Calculated properties

TiO₂ (Pna2₁, orthorhombic), +2% uniaxial strain along [010] by GGA-PBEsol -> average volume per atom 24 Å³/atom [lab value: unstrained TiO2 (P42/mnm): volume 10.41 Å³/atom (diffraction)]
ScWN3 (R3c) by GGA-PBEsol -> calculated minimum direct band gap 1.458 eV
Hf₃SiC (Pm3̄m, cubic) by MACE-MPA-0 (machine-learned potential) -> formation energy per atom -0.4 eV/atom
Ti₂Au₃ (C2/m, monoclinic) by EAM (force field) -> lowest ω_opt(Γ) (< 0 if imaginary) 74.71 cm⁻¹
Sr4OSe3 (Pmmm) by r²SCAN -> formation energy per atom -2.4 eV/atom
PtRhCuAl₃ (Pmm2, orthorhombic), on the lattice of PtAgCuAl3 by r2SCAN-L -> density of states N(E) averaged over approximately E_F ± 0.2 eV 0.479 states/eV per atom
BaSb₂Bi (C2/m, monoclinic) by GGA-PBEsol -> formation energy per atom -0.5 eV/atom
Y₂InAlN₄ (P3m1, trigonal) by DD-RSH-CAM -> calculated minimum direct band gap 2.201 eV
Zr₂CSb (R3̄m, rhombohedral) by GGA-PBEsol (remark: without LO-TO splitting) -> maximum zone-center phonon frequency (no LO-TO splitting) 566 cm⁻¹
ordered ZnS₀.₆Te₀.₄ (R3m, rhombohedral) by GGA-PBEsol -> electron effective mass 0.12 m_e
ordered Mg₀.₂₅Cd₀.₇₅Se (C2/m, monoclinic) by r²SCAN -> a-axis length 13.22 Å, unit-cell edge length b 3.986 Å, c lattice constant 6.909 Å, crystal density 6.273 g/cm3, average nearest-neighbor distance 2.795 Å, interaxial angle β in the conventional cell 99.98 deg
Ba₃Sc₄O₉ (R3̄, rhombohedral) by GGA-PBEsol (remark: doubtful) -> reciprocal of the direction-averaged inverse hole effective mass 1.423 m_e